DFT results

Hf3NbN4 (space group R-3m) / HISS / theoretical E_gap: 0.0 eV
Sn6Ge14As (space group P1), large pair separation / PET-OMat-S (machine-learned potential) / E(pair) − E(isolated defects): 0.148 eV
ordered Sr0.5Ca0.5Mg2Pt (space group Pm) / DFT-HSE06 / average DOS within approximately ±0.4 eV of the Fermi level: 0.447 states/eV per atom
ordered GaSe0.5S0.5 (space group R3m), ultrathin sheet, 2-layer slab / vdW-DF-C09 (remark: doubtful) / conduction band minimum below the vacuum level: 3.7 eV
W2BC2 (space group Imm2) / RPA@r²SCAN (remark: doubtful: the cell and its end members may not have kept one structure) / ΔE_mix vs. Imm2 W2B3 and Imm2 W2C3: 43.15 meV atom⁻¹
CuBS2 (space group I-42d), point defect Re_Cu, 1 out of 8 / DFT (LDA) (remark: doubtful: the moment doesn't fit the electron count, so bands are partly filled on this k-mesh) / theoretical largest eigenvalue gap in the neighborhood of the Fermi level: 0.324 eV / theoretical gap between the highest occupied and lowest unoccupied levels: 0.000 eV [experimental value: undoped CuBS2 (I-42d): band gap 3.61 eV (powder, UV-Vis diffuse reflectance)]
Sr3NbTi2O9 (space group P-3m1), neutral Ti-on-Sr antisite (site 2 of 2), 30-atom cell, from the pure elements / r²SCAN+D3(BJ)-ATM / E_f: 4.3 eV
InAt3 (space group C2/m) / rVV10 / incompressibility: 16 GPa
Zr4SnC2Sb (space group P-6m2) / DFT-r2SCAN / average DOS within approximately ±0.2 eV of the Fermi level: 0.479 states/eV per atom
SrPtZn (space group P63/mmc) / DFT-HSE06 / theoretical E_gap: 0.0 eV
LaPdCuGa (space group R3m) / PET-OMat-S (machine-learned potential) / C44: 19.51 GPa / ν (Hill average): 0.341 / v_L (polycrystal): 3.762 km/s / polycrystalline transverse sound velocity: 1.847 km/s / Debye temperature from elastic constants: 225.4 K
Cd3Zn3S4Te2 (space group P3m1), point defect Sb_Te (site 2 of 2), 1 out of 8 / PET-OMat-S (machine-learned potential) / energy of substitution: 1.4 eV